First-principles data

Calculations on monoclinic MnGeSe₄ [C2/m, monoclinic] (no spin) with DFT (LDA) (remark: doubtful: it includes the strain energy of another functional's geometry) yield a ΔE vs. FM start of 297.7 meV per Mn atom.
With DFT-r2SCAN, we obtain for Rb2Ag2ZrSe4 [C222] (at 1 GPa) an optical transition energy (median) of 5.382 eV.
Calculations on tetragonal Ca₂CuO₂Cl₂ [I4/mmm, tetragonal] with DFT-r2SCAN yield a V/N of 16.1 Å³ per atom. Experiment gives it a volume of 15.99 Å³/atom (diffraction).
With DFT-PBEsol, we obtain for monoclinic Li₂CoCrO₄ [C2/m, monoclinic] (+0.5% uniaxial strain along [001]) a V/N of 8.2 Å³ per atom.
Calculations on MgIr2CoC [P4/mmm] with PBEsol+DMFT yield a theoretical E_gap of 0.00 eV.
With MACE-MPA-0 (machine-learned potential), we obtain for monoclinic Pb₄Sn₃S₂Te₅ [Cm, monoclinic] a V/N of 32.2 Å³ per atom.
Calculations on y-Y₂Si₂O₇ (+1% biaxial strain in the (001) plane) with DFT-r2SCAN yield a m_h* (harmonic average over directions) of 4.572 mₑ, an energy difference ΔE with respect to the unstrained lattice of 1.621 meV atom⁻¹ and an average in-plane stress (tensile positive) of 2.290 GPa.
With r²SCAN+rVV10, we obtain for trigonal Ni₂AgIn₂ [P3m1, trigonal] a V/N of 16.7 Å³ per atom.
Calculations on tetragonal Y₅Cu₄Ga [P4/mmm, tetragonal] (at 2 GPa) with DFT-r2SCAN yield a unit-cell edge length a of 3.453 Å, a c of 17.32 Å, a density of 6.179 g/cm³, a mean nearest-neighbor separation of 2.984 Å, a minimum distance from Y to its nearest neighbors of 2.972 Å and a longest Y–X distance (X = first-shell neighbor) of 3.650 Å.
Calculations on monoclinic Ag₂SiSe₃ [Cc, monoclinic] (on the lattice of Ag2SiS3) with DFT-HSE06 yield a theoretical E_g (direct) of 2.259 eV.
With DFT-PBEsol, we obtain for tetragonal YMnCuSb₂ [I-4m2, tetragonal] (remark: not the ground state) a V/N of 20.7 Å³ per atom.
With DFT-HSE06, we obtain for orthorhombic HfTi₂N₂ [Immm, orthorhombic] an average DOS within approximately ±0.2 eV of the Fermi level of 0.272 states/eV per atom, a shear modulus (VRH average) of 151.2 GPa, a Young's modulus E in the Hill approximation of 368.2 GPa, a polycrystalline Poisson's ratio ν (Hill average) of 0.217, a polycrystalline longitudinal elastic wave velocity v_l of 7.134 km s⁻¹ and an aggregate shear-wave velocity V_S of 4.287 km s⁻¹.
Calculations on trigonal TiPt₂S₂Se₄ [P-3m1, trigonal] (-2% biaxial strain in the (0001) plane) with vdW-DF-cx yield a V/N of 20.5 Å³ per atom.
With DFT-r2SCAN, we obtain for rhombohedral Zr₆GaN [R-3, rhombohedral] a formation energy per atom of -0.63 eV per atom.
Calculations on trigonal Al₂CuInO₅ [P3m1, trigonal] with rev-vdW-DF2 yield a theoretical E_gap of 0.00 eV.
With OFR2, we obtain for monoclinic Hf₂WCr₂Mo [C2/m, monoclinic] an average DOS within approximately ±0.2 eV of the Fermi level of 0.541 states/eV per atom.